GFN1-xTB (tight binding) gives Ti6N (P-31m, No. 162) (+0.5% equibiaxial strain in (0001)) (remark: without LO-TO splitting) an ω_max(Γ) of 326 cm-1.
r2SCAN0 gives antiperovskite SnCa3O (+0.75% equibiaxial strain in (110)) an average volume per atom of 22.5 Å³/atom. When unstrained SnCa3O (Pm-3m) is measured, the volume is 22.59 Å³/atom (diffraction).
DSH+SOC gives TlIn2RbSe4 (P-6m2, No. 187) (+2% equibiaxial strain in (10-10)) a calculated energy band gap of 1.39 eV.
r²SCAN predicts that AlN (Fm-3m) (-1% biaxial strain in the (110) plane) has a ρ of 4.221 g/cm³, an average nearest-neighbor distance of 1.997 angstrom, a distance from aluminum to the closest atom in its first coordination shell of 1.997 angstrom, a distance from aluminum to the furthest atom in its first coordination sphere of 2.010 angstrom and a lattice strain Δd/d0 of the (110) planes of 0.265 %. When unstrained AlN (hexagonal, P63mc) is measured, the density is 3.25 g/cm³ (293 K).
TM gives SnPb2SSe2 (P-3m1) a heat of formation of -0.53 eV per atom.
SevenNet-l3i5 (machine-learned potential) gives ScPt2Pb (Fm-3m) an average volume per atom of 19.2 Å³/atom.
r2SCAN+rVV10 gives MoPt2-type Pt2V an average volume per atom of 14.3 Å³/atom. Experimentally, Pt2V (Immm) has a volume of 14.39 Å³/atom (diffraction).
HSE predicts that In2AgNaSe3Te (P1, No. 1) (remark: doubtful: the cell and its end members may not have kept one structure) has a mixing energy relative to Ag2In2Se3Te and Na2In2Se3Te in the C2 structure of 7.782 meV atom⁻¹.
WC predicts that Cu2BeGeSe4 (I-42m, No. 121) has a DOS within ~0.2 eV of EF of 0.090 states/eV per atom.
GGA-PBEsol gives NaK3Se4O10 (Pm, No. 6) a heat of formation of -1.20 eV per atom.
WC predicts that Ga2BP3 (I-4m2) (remark: doubtful: it includes the strain energy of another functional's geometry) has a heat of formation of -0.23 eV per atom.
r2SCAN+D3(BJ) gives Sr2TeI2 (P-3m1) (+1% biaxial strain in the (0001) plane) (remark: without LO-TO splitting) an ω_max(Γ) of 150 cm-1.
GGA-PBEsol gives MgBaS2 (Cmcm, No. 63) a lowest ω_opt(Γ) (< 0 if imaginary) of -48.14 cm-1, a ⟨ε∞⟩ of 4.964 and a direction-averaged n(0) of 2.228.
SevenNet-0 (machine-learned potential) gives WLaF6 (Fm-3m, No. 225) a polycrystalline shear modulus in the Voigt-Reuss-Hill approximation of 27.24 GPa, a polycrystalline Young's modulus (Hill) of 73.97 GPa, an elastic stiffness coefficient c11 of 203.4 GPa, an elastic stiffness coefficient c12 of 28.28 GPa, an elastic stiffness coefficient c44 of 9.01 GPa and a Poisson's ratio νH in the Hill approximation of 0.358.
OFR2 predicts that IrLaSiC (P4/nmm, No. 129) has a DOS within ~0.2 eV of EF of 0.171 states/eV per atom.
r²SCAN predicts that AgLa2Si (Fm-3m, No. 225) has a heat of formation of -0.47 eV per atom.
SevenNet-l3i5 (machine-learned potential) predicts that CuFeP (P4/nmm, No. 129) has a heat of formation of -0.30 eV per atom.
PET-OMat-S (machine-learned potential) gives cadmium carbodiimide (R-3m, No. 166) an average volume per atom of 13.7 Å³/atom. Measurements on CdCN2 (R-3m) find a volume of 13.10 Å³/atom (diffraction).
r²SCAN predicts that Mg6SeTe5 (R3, No. 146) (+3% equibiaxial strain in (10-10)) has a strain energy of 11.26 meV atom⁻¹ and a mean in-plane stress (negative in compression) of 1.874 GPa.
MACE-MPA-0 (machine-learned potential) predicts that Sr4TeSe3 (Pmmm) has a heat of formation of -1.98 eV per atom.
HSE gives lanthanum orthotantalate (P4/nbm, No. 125) a calculated energy band gap of 5.92 eV.
GGA-PBEsol predicts that Rb3Cs2H5 (C2/m, No. 12) (remark: without LO-TO splitting) has an ω_max(Γ) of 817 cm-1.
PET-OMat-S (machine-learned potential) predicts that Hf3Zn2In (P4/mmm) (+1% uniaxial strain along [001]) (remark: without LO-TO splitting) has an ω_max(Γ) of 176 cm-1.
PBE0 gives AgNaLa2Ba2S6 (Amm2, No. 38) (remark: doubtful: the cell and its end members may not have kept one structure) a mixing energy relative to BaLaAgS3 and BaLaNaS3 in the Cmcm structure of -0.355 meV atom⁻¹.
r²SCAN predicts that zincblende beryllium monosulfide (uniaxial [001] strain of -1%) has a strain energy of 0.595 meV atom⁻¹ and an axial stress under uniaxial loading (tensile positive) of -1.254 GPa.
HSE gives ScGa2AlN4 (Cmmm) (+2% biaxial strain in the (010) plane) a calculated energy band gap of 1.64 eV.
r²SCAN gives tin(IV) oxide (Ama2, No. 40) a lowest ω_opt(Γ) (< 0 if imaginary) of 11.51 cm-1.
r²SCAN predicts that Cu2BiLaO2Te2 (P4mm, No. 99) has a calculated energy band gap of 0.24 eV.
GGA-PBEsol gives Sn2RuIrCa (I-4m2, No. 119) (remark: without LO-TO splitting) an ω_max(Γ) of 241 cm-1.
DD-r2SCANH gives Y2LuAlO6 (R-3) a calculated min. direct gap of 7.011 eV.
r²SCAN predicts that NbLaSe4 (I4_1/a, No. 88) has a hole effective mass mh* harmonically averaged over directions of 0.945 m₀.
BEEF-vdW predicts that NbScSr2O6 (Fm-3m, No. 225) has a Poisson's ratio νH in the Hill approximation of 0.244, a polycrystalline P-wave velocity of 7.316 km s⁻¹, a transverse acoustic velocity vT in polycrystalline form of 4.256 km s⁻¹ and an elastic Debye temperature θD of 587.9 K.